DFT results

We ran PBEsol on δ-WN [P-6m2] (-0.8% biaxial strain in the (0001) plane) and found that its density of states N(E) averaged over approximately EF ± 0.2 eV is 0.499 states/eV per atom, its Fermi-surface average of vF is 7.303 10⁵ m/s, its strain energy per atom is 3.097 meV atom⁻¹ and its ⟨σ∥⟩ (tension positive) is -6.151 GPa.

We ran LDA on GeRh [Pm-3m] and found that its density of states N(E) averaged over approximately EF ± 0.2 eV is 1.097 states/eV per atom and its Fermi-surface average of vF is 3.653 10⁵ m/s.

We ran PBEsol on GeMoSi5Ti2 [Cm] (keeping the MoW2GeSi5 lattice) and found that its density of states N(E) averaged over approximately EF ± 0.2 eV is 0.473 states/eV per atom.

When InMnNi2 [Fm-3m] ((001) plane strained biaxially by -0.8%) is calculated with PBEsol, the density of states N(E) averaged over approximately EF ± 0.2 eV is 0.698 states/eV per atom, the Fermi-surface average of vF is 4.510 10⁵ m/s, the spin polarization near EF is -34.34 % and the highest spin moment of any atom is 3.529 Bohr magnetons. Experiment gives unstrained InMnNi2 (Fm-3m) an ordered moment of 3.7 μB (for Mn, 15 K, XMCD).

When Cs2CuF4 [I4/mmm] is calculated with PBEsol, the density of states N(E) averaged over approximately EF ± 0.2 eV is 0.146 states/eV per atom, the spin polarization near EF is -96.92 % and the highest spin moment of any atom is 0.713 Bohr magnetons.

We ran r2SCAN on CCdSiTe [P3m1] and found that its density of states N(E) averaged over approximately EF ± 0.2 eV is 0.215 states/eV per atom and its Fermi-surface average of vF is 3.052 10⁵ m/s.

When Al2CGePb [P3m1] is calculated with PBE, the density of states N(E) averaged over approximately EF ± 0.2 eV is 0.237 states/eV per atom.

When CHfNTi [R3m] is calculated with PBEsol, the density of states N(E) averaged over approximately EF ± 0.2 eV is 0.297 states/eV per atom and the Fermi-surface average of vF is 6.659 10⁵ m/s.

When BePbAs2 [R3m] is calculated with revTPSS, the density of states N(E) averaged over approximately EF ± 0.2 eV is 0.117 states/eV per atom.

When Ca2FeMnSi2 [P-4m2] (+6.75% [001]/[100] shear strain) is calculated with PBE, the density of states N(E) averaged over approximately EF ± 0.2 eV is 0.587 states/eV per atom, the spin polarization near EF is -15.80 % and the highest spin moment of any atom is 2.044 Bohr magnetons.

When Cu2AgSn [Fm-3m] (+0.75% biaxial strain in the (001) plane) is calculated with r2SCAN, the density of states N(E) averaged over approximately EF ± 0.2 eV is 0.208 states/eV per atom, the Fermi-surface average of vF is 12.93 10⁵ m/s, the strain energy per atom is 0.401 meV atom⁻¹ and the ⟨σ∥⟩ (tension positive) is 0.484 GPa.

When a sheet of MoTe2 (-1.5% biaxial strain in its plane) is calculated with PBE, the density of states N(E) averaged over approximately EF ± 0.2 eV is 0.265 states/eV per atom, the strain energy per atom is 5.834 meV atom⁻¹ and the avg. in-plane σ2D (tension > 0) is -1.773 N/m.